Calculated properties

With PBE+U, we obtain for tetragonal Tb$_{2}$Zn$_{2}$MnO$_{7}$ in P-42$_{1}$m an E$_{f}$ of -2.6 eV per atom. With DFT-PBE, we obtain for YNi2Al3 in P6/mmm (-1.5% biaxial strain in the (11-20) plane) (remark: doubtful: the average over energy may be far from the value at the Fermi level itself, and can even change the other way) a near-Fermi-level density of states (DOS, window half-width ≈ 0.4 eV) of 0.478 states/eV per atom. Calculations on hexagonal CsAuO$_{2}$ in P6$_{3}$/mmc with r2SCAN+D4 yield a near-Fermi-level density of states (DOS, window half-width ≈ 0.2 eV) of 0.407 states/eV per atom. With PBEsol+SOC, we obtain for monoclinic ordered PbGe$_{0.25}$Sn$_{0.75}$ in P2 (-2% axial strain in the [001] direction) a near-Fermi-level density of states (DOS, window half-width ≈ 0.2 eV) of 0.141 states/eV per atom. With DFT-PBE, we obtain for periclase (magnesia) (under biaxial strain of -2.4% in the (001) plane, other dimensions fixed) (remark: without LO-TO splitting) a maximum zone-center phonon frequency (no LO-TO splitting) of 445 cm⁻¹. Experimentally, unstrained MgO (rocksalt, Fm-3m) has a highest zone-centre phonon of 396 cm⁻¹ (single crystal, 300 K, infrared spectroscopic ellipsometry). Calculations on hexagonal TiGe in P6$_{3}$/mmc with MACE-MPA-0 (machine-learned potential) yield a minimum optical phonon frequency ω$_{min}$ at the Γ point (imaginary modes negative) of 85.01 cm⁻¹. Calculations on BiIn2GaSe6 in R3 (+3.6% shear strain between [11-20] and [0001]) with DFT-PBE yield an elastic strain energy of 1.682 meV per atom and a shear stress component of 0.553 GPa. With WC, we obtain for tetragonal Ba$_{2}$TiSnO$_{6}$ in P4/mmm a theoretical E$_{g}$ of 2.1 eV. Calculations on hexagonal ordered YIn$_{0.5}$Ga$_{0.5}$O$_{3}$ in P-6m2 with SevenNet-0 (machine-learned potential) yield an atomic volume of 14 Å³/atom. With DFT-PBE, we obtain for a 2D slab of SnSe (tin monoselenide) an electron affinity of 3.5 eV. With Stillinger-Weber (force field), we obtain for monoclinic ordered Cd$_{0.25}$Hg$_{0.25}$Zn$_{0.5}$Te in Cm a minimum optical phonon frequency ω$_{min}$ at the Γ point (imaginary modes negative) of 47.72 cm⁻¹. With DFT (LDA), we obtain for rock-salt ScSb in Fm-3m a near-Fermi-level density of states (DOS, window half-width ≈ 0.2 eV) of 0.187 states/eV per atom and a Fermi-surface average of v$_{F}$ of 6.510 10⁵ m/s. Calculations on tetragonal Sr$_{2}$ZrMnO$_{6}$ in P4/mmm with optB86b-vdW+U (remark: not the ground state) yield a maximum local spin moment of 3.243 Bohr magnetons. Calculations on CrB-type calcium monosilicide with DFT-PBE yield a unit-cell parameter a of 4.538 Å, a cell length b of 10.76 Å, a cell parameter along the c axis of 3.899 Å, a calculated density of 2.377 g cm⁻³ and a mean nearest-neighbour (NN) spacing of 2.768 Å. In experiments on it, a = 4.59, b = 10.795, c = 3.91 Å (diffraction, on the paper's own axes) and the density is 2.39 g/cm³. With DFT-PBE, we obtain for Ba3ZrSn2O9 in Cmmm (-0.75% biaxial strain in the (001) plane) a unit-cell parameter a of 5.889 Å, a cell length b of 17.67 Å, a cell parameter along the c axis of 4.238 Å, a calculated density of 6.662 g cm⁻³, a mean nearest-neighbour (NN) spacing of 2.254 Å and a d$_{min}$(Ba–first shell) of 2.916 Å. Calculations on orthorhombic CuCoPtNi in Pmmm with DFT-PBEsol yield a near-Fermi-level density of states (DOS, window half-width ≈ 0.2 eV) of 1.365 states/eV per atom, a Fermi-surface average of v$_{F}$ of 2.302 10⁵ m/s, a spin polarization ratio near the Fermi energy of -68.68 % and a maximum local spin moment of 1.897 Bohr magnetons.